Computed values

GaAlB<sub>2</sub>As<sub>4</sub> (Amm2, #38), Hg<sub>Ga</sub> center, 1/4 substitution | WC (remark: doubtful) | net spin magnetic moment per cell: 0.017 μ_B | largest atomic spin magnetic moment: 0.002 μ_B
CsCrP2S7 (C2), Sb substituting for S (site 4 of 4), 1 in 28 | DFT (PBEsol) | net spin magnetic moment per cell: 11 μ_B | largest atomic spin magnetic moment: 2.663 μ_B
chalcopyrite AgAlSe<sub>2</sub> (I-42d, #122), Co<sub>Al</sub> center, dopant: Co, 25% | PBEsol+SOC (remark: doubtful: the moment doesn't fit the electron count, so bands are partly filled on this k-mesh) | net spin magnetic moment per cell: 2.857 μ_B | largest atomic spin magnetic moment: 2.057 μ_B | maximum absolute site-resolved orbital moment m<sub>orb</sub>: 0.158 μ_B
orthorhombic KNbO<sub>3</sub>, Zr<sub>Nb</sub> center, 1/8 substitution | r2SCAN meta-GGA (remark: doubtful: the moment doesn't fit the electron count, so bands are partly filled on this k-mesh) | net spin magnetic moment per cell: 0.555 μ_B | largest atomic spin magnetic moment: 0.044 μ_B
K<sub>2</sub>Cu<sub>3</sub>Se<sub>4</sub>O<sub>12</sub> (P-1, #2), Cl<sub>O</sub> center (site 5 of 6), 1/24 substitution | DFT (PBEsol) | net spin magnetic moment per cell: 5 μ_B | largest atomic spin magnetic moment: 0.616 μ_B
MgCd<sub>5</sub>S<sub>2</sub>Se<sub>4</sub> (R3, #146), V<sub>Cd</sub><sup>×</sup> center (next to 4 Se), 24-atom host supercell | optB88-vdW (remark: doubtful: the moment doesn't fit the electron count, so bands are partly filled on this k-mesh) | net spin magnetic moment per cell: 1.577 μ_B | largest atomic spin magnetic moment: 0.209 μ_B
SnCr<sub>2</sub>Te<sub>4</sub> (I4<sub>1</sub>/amd, #141), V<sub>Te</sub><sup>×</sup> center, 28-atom host supercell | MS0 (remark: doubtful: the moment doesn't fit the electron count, so bands are partly filled on this k-mesh) | net spin magnetic moment per cell: 27.18 μ_B | largest atomic spin magnetic moment: 3.706 μ_B
scheelite-type YVO4 (I41/a), neutral Y-on-V antisite, 24-atom cell | OFR2 | net spin magnetic moment per cell: 2 μ_B | largest atomic spin magnetic moment: 0.430 μ_B
RbHg2F5 (Immm), Cu substituting for Hg, 1 in 10 | DFT (PBEsol) | net spin magnetic moment per cell: 1 μ_B | largest atomic spin magnetic moment: 0.689 μ_B
Co (Fm-3m) | HSE06 hybrid DFT | net spin magnetic moment per cell: 50.86 μ_B | largest atomic spin magnetic moment: 1.989 μ_B [observed: Co (cubic close-packed (fcc), nanocrystalline, Fm-3m): ordered moment = 1.8 μB (film, 21.6 nm, for Co, 300 K, SQUID magnetometry)]
Cs<sub>2</sub>NpBr<sub>6</sub> (Fm-3m, #225), K<sub>Cs</sub> center, 1/8 substitution | HSE06 hybrid DFT | net spin magnetic moment per cell: 12 μ_B | largest atomic spin magnetic moment: 3.106 μ_B
KN<sub>2</sub>O<sub>2</sub>SF<sub>5</sub> (P2<sub>1</sub>/m, #11), P<sub>O</sub> center (2-fold site), 1/8 substitution | r²SCAN+D3(BJ) | net spin magnetic moment per cell: 1 μ_B | largest atomic spin magnetic moment: 0.262 μ_B
Th<sub>2</sub>N<sub>2</sub>S (P-3m1, #164), As<sub>S</sub> center, 1/6 substitution | DD-RSH-CAM | net spin magnetic moment per cell: 1 μ_B
Rb3K2CuSb2 (R-3m), Ca substituting for Rb (next to 3 Cu, 4 K, 4 Rb and 3 Sb), 1 in 12 | r2SCAN meta-GGA (remark: doubtful: the moment doesn't fit the electron count, so bands are partly filled on this k-mesh) | net spin magnetic moment per cell: 0.885 μ_B | largest atomic spin magnetic moment: 0.148 μ_B
MnPd<sub>14</sub>Ag (P4/mmm, #123), V<sub>Pd</sub><sup>×</sup> center (site 2 of 5), 32-atom host supercell | HSE06 hybrid DFT | net spin magnetic moment per cell: 18.78 μ_B | largest atomic spin magnetic moment: 4.480 μ_B
Hg3S2F2 (I213), O substituting for F, 6.25% O | B1WC | net spin magnetic moment per cell: 1 μ_B | largest atomic spin magnetic moment: 0.547 μ_B
PdCr<sub>2</sub>Te<sub>4</sub> (I4<sub>1</sub>/amd, #141), V<sub>Cr</sub><sup>×</sup> center, 28-atom host supercell | HSE03 | net spin magnetic moment per cell: 20.3 μ_B | largest atomic spin magnetic moment: 3.469 μ_B
K<sub>2</sub>AuMnBr<sub>6</sub> (P-1, #2), Pb<sub>K</sub> center, 1/6 substitution | r2SCAN meta-GGA | net spin magnetic moment per cell: 13 μ_B | largest atomic spin magnetic moment: 4.371 μ_B
monoclinic MnC6N6H8O2 (C2/m, No. 12), neutral H vacancy defect (Vac_H) (site 3 of 3), 46-atom cell | optB88-vdW | net spin magnetic moment per cell: 11 μ_B | largest atomic spin magnetic moment: 4.489 μ_B
Bi<sub>2</sub>Sb<sub>2</sub>Se<sub>3</sub>Te<sub>3</sub>, Sb<sub>Te</sub><sup>×</sup> center (3-fold site) in a sheet, 20-atom host supercell | HISS | net spin magnetic moment per cell: 1 μ_B | largest atomic spin magnetic moment: 0.225 μ_B
Cu2HgSiS4 (Pmn21), Te substituting for Hg, 1 in 4 | r2SCAN meta-GGA | net spin magnetic moment per cell: 2 μ_B | largest atomic spin magnetic moment: 0.481 μ_B
CrMoF<sub>6</sub> (R-3, #148), Mo<sub>Cr</sub><sup>×</sup> center, 32-atom host supercell | r2SCAN meta-GGA | net spin magnetic moment per cell: 24 μ_B | largest atomic spin magnetic moment: 2.631 μ_B
beta-Si<sub>3</sub>N<sub>4</sub>, Nb<sub>Si</sub> center, dopant: Nb, 16.7% | r²SCAN-L (remark: doubtful) | net spin magnetic moment per cell: 0.250 μ_B
Y3Sc2In2N7 (R3m), neutral H interstitial, 42-atom cell | r2SCAN meta-GGA (remark: doubtful) | net spin magnetic moment per cell: 0.379 μ_B | largest atomic spin magnetic moment: 0.030 μ_B